- tetragonal TaNb₇Si₈O₃₂ in I4̄2m: HSE06 calculated band gap 1.55 eV
- BaY2NiO5 in Immm: r2SCANh calculated band gap 3.23 eV [expt.: band gap 2.3 eV (photoemission and inverse photoemission)]
- triclinic K₄Bi₂O₅ in P1̄: HSE06 calculated band gap 3.68 eV
- tetragonal Mg₂HgCdSe₄ in I4̄2m: HSE06 calculated band gap 1.94 eV
- Ho3Ge2Si3 in P-62c: r2SCAN (remark: 4f levels left out) calculated band gap 0.00 eV
- triclinic NbSbO₄ in P1̄: HSE06 calculated band gap 3.46 eV [expt.: NbSbO4 (Pna21): band gap 3.1 eV (powder)]
- orthorhombic ScInS₃ in Cmc2₁: DD-r2SCANH with spin-orbit coupling calculated band gap 3.20 eV
- tetragonal LiAlGeSe₄ in I4̄: DD-RSH-CAM with spin-orbit coupling calculated band gap 3.14 eV